First-principles data

TaAlSrBaO6 in F-43m, No. 216 by TPSS (remark: doubtful: it includes the strain energy of another functional's geometry) -> energy of mixing from Sr2AlTaO6 and Ba2AlTaO6 in the Fm-3m structure 7.513 meV/atom
BaPtP in P-6m2 by MS0 -> volume 24.1 Å³/atom
Zn3BeSe3Te in R3m, No. 160 by DFT (PBEsol) (remark: without LO-TO splitting) -> highest zone-center phonon 480 cm-1
B4PAsSb2 in I-42m, No. 121, +3% biaxial strain in the (001) plane by HSE12 -> computed smallest direct gap 1.339 eV
AlGaN2 in R-3m, No. 166, +0.75% uniaxial strain along [0001] by SCAN+rVV10 -> energy relative to the unstrained cell 0.846 meV/atom, uniaxial stress, positive in tension 4.843 GPa
TiWCN in I41md by DFT (PBEsol) -> volume 9.8 Å³/atom
TaIrSi in F-43m by WC -> hole mass (harmonic mean over directions) 0.689 m_e
Bi2N in I41/amd by DFT (PBEsol) -> lowest optical phonon at the zone centre (negative if imaginary) -155.0 cm⁻¹
NbTiSe4 in P-3m1, No. 164 by HSE06+D3(BJ) (remark: without LO-TO splitting) -> highest zone-center phonon 359 cm-1
Al4SrBa in F-43m, No. 216 by AM05 -> density of states within about 0.2 eV of the Fermi level 0.537 states/eV per atom
W6Nb4MoTa in I4/mmm, No. 139 by hybrid DFT (HSE06) -> longitudinal speed of sound in a polycrystal 5.053 km/s, transverse speed of sound in a polycrystal 2.396 km/s, elastic Debye temperature 315.4 K
ferroelectric LN in R3c, No. 161 by DFT (PBEsol) (remark: without LO-TO splitting) -> highest zone-center phonon 877 cm-1 [lab value: LiNbO3 (R-3): highest zone-centre phonon 738 cm⁻¹ (powder, Raman scattering)]
ZnNiPdCa2 in Imm2, No. 44, at 20 GPa by HSE12 -> volume 16.7 Å³/atom
CuHf in Pmma, No. 51 by DFT (PBEsol) -> lowest optical phonon at the zone centre (negative if imaginary) 67.98 cm⁻¹
Sb2GaN2As in P3m1, No. 156 by DFT (PBEsol) -> volume 18.6 Å³/atom
In3As2P in I-4m2, No. 119 by rSCAN -> computed smallest direct gap 0.386 eV [lab value: In3As2P (alloy, F-43m): band gap 0.7 eV (0 K, transmission edge and photoluminescence)]
CdNaCsSe2 in I-4m2, No. 119 by SCAN+rVV10 -> formation energy -1.13 eV/atom
HfNb2VC4 in I4/mmm by DFT-LDA -> density of states within about 0.2 eV of the Fermi level 0.408 states/eV per atom
Cd2GeSiAs4 in I-42m, No. 121 by PET-MAD-S 1.6 (machine-learned potential) -> formation energy -0.11 eV/atom
RhNb4 in I4/m, No. 87 by DFT (r2SCAN) -> volume 17.1 Å³/atom
AgCa5 in P4/mmm, No. 123 by DFT (PBEsol) -> volume 34.7 Å³/atom
In2TeSe in Cm, No. 8, +3% uniaxial strain along [010] by optB88-vdW (remark: doubtful: it relaxed to a cell whose proportions differ from the given one's by over 8%) -> lowest optical phonon at the zone centre (negative if imaginary) 46.24 cm⁻¹
GeSi7 in Cm, No. 8 by DFT (r2SCAN) (remark: without LO-TO splitting) -> highest zone-center phonon 510 cm-1
WNbAsP in Imm2, No. 44 by DFT (r2SCAN) -> volume 16.0 Å³/atom
Al3GaSb3As in Pmm2, No. 25, -0.75% biaxial strain in the (100) plane by hybrid DFT (HSE06) -> computed band gap 1.23 eV
In3Ni2 in P-3m1, No. 164, +2% biaxial strain in the (11-20) plane, other dimensions held by BLYP -> density of states within about 0.2 eV of the Fermi level 0.344 states/eV per atom
Ba2SbZnN in P4/mmm, No. 123 by optB88-vdW -> elastic constant C44 20.83 GPa, Poisson's ratio (Hill average) 0.273, longitudinal speed of sound in a polycrystal 3.782 km/s, transverse speed of sound in a polycrystal 2.112 km/s, elastic Debye temperature 227.8 K
ZnAu2Ti in P4/mmm, No. 123, on the lattice of ScAu2Zn by PBEsol+DMFT -> largest lasting moment of a d shell in the paramagnet 0.653 μB, largest instantaneous moment of a d shell 1.753 μB, mass enhancement of the quasiparticles 1.551
famatinite Ga3InAs4, at 1.5 GPa by hybrid DFT (HSE06) -> computed band gap 1.10 eV [lab value: In0.25Ga0.75As (alloy, F-43m): band gap 1.18 eV (film, strained on GaAs, optical measurement)]
Th2P2Se in P-3m1, No. 164 by DFT (PBEsol) (remark: doubtful: the gap is so narrow that the bands may be crossed or inverted) -> computed band gap 0.14 eV
scandium(III) selenide in P2_1/m, No. 11 by DFT (PBEsol) -> formation energy -1.68 eV/atom
Si2GeSn in R3m, +2.4% biaxial strain in the (0001) plane by HSE12s -> computed smallest direct gap 0.250 eV